{"compound": "K3MoF6", "space_group": "Fm-3m", "system": "at 15 GPa", "method": "LDA", "maximum local spin moment [μ_B]": 2.206}
{"compound": "antifluorite K2ReCl6", "space_group": "Fm-3m", "method": "PBE", "maximum local spin moment [μ_B]": 2.479, "measured": "ordered moment = 2.6 μB (for Re, neutron diffraction)"}
{"compound": "CdCl2-type CoCl2", "space_group": "R-3m", "method": "LDA", "maximum local spin moment [μ_B]": 2.378, "Hill shear modulus [GPa]": 11.66, "polycrystalline Young's modulus (Hill) [GPa]": 31.70, "elastic stiffness c11 [GPa]": 74.89, "elastic stiffness c12 [GPa]": 51.12, "elastic stiffness c13 [GPa]": 18.91, "measured": "ordered moment = 3 μB (rhombohedral, for Co, neutron diffraction)"}
{"compound": "LuAg₂FeO₄", "space_group": "C2/m", "method": "PBE", "maximum local spin moment [μ_B]": 3.980}
{"compound": "Ag₂MnSnS₄", "space_group": "I-42m", "system": "+2% biaxial strain in the (001) plane", "method": "revTPSS", "maximum local spin moment [μ_B]": 4.160}
{"compound": "Ag₄NiF₇", "space_group": "F-43m", "method": "PBE+U", "maximum local spin moment [μ_B]": 1.780}
{"compound": "Rb₃Fe₂O₄", "space_group": "Fdd2", "method": "PBE+U", "maximum local spin moment [μ_B]": 4.190}
{"compound": "Re₂Se₄Cl₅", "space_group": "P1", "method": "r²SCAN+rVV10", "maximum local spin moment [μ_B]": 0.936}
{"compound": "TiBiFe₂O₆", "space_group": "R3", "system": "-2.4% uniaxial strain along [0001], other dimensions held", "method": "PBE+U", "maximum local spin moment [μ_B]": 4.038}
{"compound": "CoF₂ (cobalt fluoride)", "space_group": "P4₂/mnm", "method": "RPBE", "remark": "not the ground state", "maximum local spin moment [μ_B]": 2.732, "measured": "ordered moment = 2.57 μB (for Co, at a low temperature)"}
{"compound": "TiFeO₃", "space_group": "R3c", "method": "LAK", "maximum local spin moment [μ_B]": 3.799, "measured": "TiFeO3 (R-3): ordered moment = 4 μB (for Fe, approximate, neutron diffraction)"}
{"compound": "CdMn₂O₅", "space_group": "Cmcm", "method": "PBE+U", "maximum local spin moment [μ_B]": 3.380}
{"compound": "Li₃Ni₃MnO₈", "space_group": "C2/m", "method": "r2SCAN", "maximum local spin moment [μ_B]": 2.890}
{"compound": "MoReTe4", "space_group": "P-6m2", "system": "at 2 GPa", "method": "HSE06", "maximum local spin moment [μ_B]": 0.939}
{"compound": "LaNiO3", "space_group": "R-3c", "method": "r2SCAN", "maximum local spin moment [μ_B]": 1.030}
{"compound": "NiPSe₃ (nickel phosphorus triselenide)", "space_group": "R3", "system": "+1.5% biaxial strain in the (0001) plane", "method": "TASK", "maximum local spin moment [μ_B]": 1.404}
{"compound": "LiMnAlF₆", "space_group": "P321", "method": "PBE+U", "maximum local spin moment [μ_B]": 4.690}
{"compound": "GdLaPd₄", "space_group": "F-43m", "system": "+2% biaxial strain in the (001) plane, other dimensions held", "method": "PBEsol", "maximum local spin moment [μ_B]": 6.763, "E(ε) − E(0) [meV/atom]": 11.88, "average of the two in-plane principal stresses (tension taken as positive) [GPa]": 4.895}
{"compound": "Fe2OF3", "space_group": "Cmcm", "method": "LDA+U", "remark": "not the ground state", "maximum local spin moment [μ_B]": 4.062}
{"compound": "MnTe (manganese(II) telluride)", "space_group": "P6₃/mmc", "system": "-2% uniaxial strain along [11-20]", "method": "HSEsol", "remark": "not the ground state", "maximum local spin moment [μ_B]": 4.263, "measured": "MnTe (P63/mmc): ordered moment = 4.62 μB (for Mn, at 2 K, by neutron diffraction, on a single crystal)"}
{"compound": "SrYCo₁₄Ni₃", "space_group": "R3m", "method": "PBE", "maximum local spin moment [μ_B]": 1.720}
{"compound": "MnNiO₂", "space_group": "P3m1", "method": "PBE", "maximum local spin moment [μ_B]": 4.317}
{"compound": "Co (cobalt)", "space_group": "Fd-3m", "method": "LDA", "maximum local spin moment [μ_B]": 1.648, "measured": "Co (phase not stated): ordered moment = 1.71 μB (for Co, spin moment, 3d plus 4s, neutron diffraction)"}
{"compound": "EuTiO₃ (ETO)", "space_group": "Pm-3m", "method": "PBEsol", "maximum local spin moment [μ_B]": 6.493}